Simulation summary

At the GW (G₀W₀@PBE) level, HfSnO4 (Cmmm) shows a calculated band-gap energy of 3.73 eV.

Experiment gives unstrained Pd3Sn (Pm-3m) a volume of 15.61 Å³/atom (diffraction). According to PBE, L12 Pd3Sn (Pm-3m) (+0.5% uniaxial strain along [111]) has a volume of 16.9 Å³ per atom.

At the PBEsol level, Nb3WO8 (Immm) shows a longest center-to-vertex distance in the Nb coordination polyhedron of 2.074 Å.

According to PBEsol, PtCu2Al (C2/m) (+2% uniaxial strain along [100]) has a D(E) averaged from about 0.2 eV below to about 0.2 eV above EF of 0.299 states/eV per atom and a ⟨vF⟩ of 8.350 10⁵ m/s.

In experiments on SrSnO3 (Pnma), the volume is 13.07 Å³/atom (diffraction). At the PBEsol level, cubic perovskite SrSnO3 shows a volume of 13.4 Å³ per atom.

When BaS (Fm-3m) is measured, the smallest direct gap is 3.94 eV (NaCl structure, 2 K, at X). At the HSE06@PBE level, rock-salt BaS shows a calculated minimum direct band gap of 3.278 eV.

According to r2SCAN, ScPb2SbO6 (P4/mmm) (+3.6% biaxial strain in the (100) plane, other dimensions held) has a conduction-band effective mass of 0.33 mₑ.

At the PBEsol level, RuCo2NiSi8 (R3m) (at 2.5 GPa) shows a volume of 13.0 Å³ per atom.